Simulation summary

AuCdSb [F-43m] / PBE (remark: doubtful) / average DOS within approximately ±0.4 eV of the Fermi level: 0.353 states/eV per atom
spinel CdIn2O4 / r2SCAN (remark: doubtful: it includes the strain energy of another functional's geometry) / formation enthalpy: -1.71 eV/atom
SrPbMgMoO6 [I-4, no. 82] / PBEsol / mean atomic volume: 12.3 A^3/atom
Ge4Bi3SbTe10 [Pm, no. 6] / r2SCAN (remark: doubtful: the k-mesh, or the interpolation on it, may be too coarse) / mean atomic volume: 33.3 A^3/atom
Al6C3SeS2, (10-10) film, about 10 Å thick ({11-20} on the underlying hexagonal axes), with Ga for the outermost Al / SCAN / ionization potential: 5.16 eV
(110) zinc blende SnC surface [F-43m, no. 216], H-terminated 5.3 Å slab / r2SCAN / ionization potential: 4.83 eV
(110) zinc blende HfC surface [F-43m, no. 216], thickness t = 5.4 Å / PBE / work function: 3.39 eV [expt.: HfC (Fm-3m): work function 3.4 eV]
cesium tungsten chloride Cs2WCl6, slab model of the (110) surface, ≈7 Å thick, Cl → I substitution at the outermost Cl sites / HSE06 / calculated smallest direct gap: 0.318 eV
rutile MoO2 [P42/mnm], (001) surface, 4.7 Å film / PBEsol / mean NN distance: 1.867 Å / film thickness t from the outermost nuclear positions: 2.761 Å / min. internuclear distance: 1.848 Å
CrSBr, sheet / r2SCAN / highest spin magnetic moment among all atomic sites: 3.000 Bohr magnetons
platinum selenide PtSe2, neutral selenium vacancy in a sheet, 36 atoms/cell / PBE / z_max − z_min of the atomic positions: 2.645 Å / avg. 1NN radial relaxation around the defect (+ outward, − inward): -0.011 Å / max. displacement of host atoms: 0.068 Å
scandium yttrium aluminum nitride Sc2Y2AlN5 [R3m, no. 160], neutral yttrium vacancy (site 1 of 2), 30-atom supercell, referenced to the pure elements / PBE (remark: doubtful: it includes the strain energy of another functional's geometry) / formation energy: 8.04 eV
LaYSi [I4/mmm] / PET-MAD-S 1.6 (machine-learned potential) (remark: without LO-TO splitting) / ω_max(Γ): 249 1/cm
(10-10) intermetallic PtPb surface [P63/mmc, no. 194], thickness t = 15.2 Å / LDA / work function: 4.33 eV
TiBrCl [P4/nmm, no. 129] / vdW-DF-C09 (remark: doubtful: it includes the strain energy of another functional's geometry) / formation enthalpy: -1.27 eV/atom
copper chromium sulfide CuCrS2 [R3m, no. 160], (11-20) surface plane, thickness t = 5.2 Å / PBEsol / highest spin magnetic moment among all atomic sites: 2.727 Bohr magnetons
PbCdSe2 [R-3m], (11-20) surface, 8.3 Å film / PW91 (remark: doubtful: it includes the strain energy of another functional's geometry) / γ_surf: 0.21 J m-2
SnSi5N8 [Pm, no. 6], substitutional oxygen impurity at the nitrogen site (site 4 of 8), O doping level: 4.17% / mBJ / total magnetic moment per cell: 1 Bohr magnetons / highest spin magnetic moment among all atomic sites: 0.326 Bohr magnetons
ZrSi2O6 [C222] / r2SCAN (remark: doubtful: it includes the strain energy of another functional's geometry) / formation enthalpy: -3.17 eV/atom
bismuth bromide BiBr [C2/m, no. 12] / r2SCAN (remark: doubtful: it includes the strain energy of another functional's geometry) / formation enthalpy: -0.63 eV/atom
ZrTaN2 [P-6m2], (11-20) surface, 4.6 Å film / PET-OMAD-S (machine-learned potential) / γ_surf: 2.53 J m-2
Tl2CdSnTe4 [I-42m], (100) surface, 13.0 Å film / PBE / mean NN distance: 3.008 Å / film thickness t from the outermost nuclear positions: 11.77 Å / min. internuclear distance: 2.783 Å
rhombohedral BiI3, nanosheet, 3 monolayers / PBEsol+D3 / calculated energy band gap: 2.35 eV [expt.: BiI3 (6-layer polytype, R-3): band gap 2.8 eV (film, 1 layer, scanning tunnelling spectroscopy)]
(110) L10 CoNi surface, thickness t = 8.6 Å / r2SCAN (remark: doubtful: it includes the strain energy of another functional's geometry) / γ_surf: 2.48 J m-2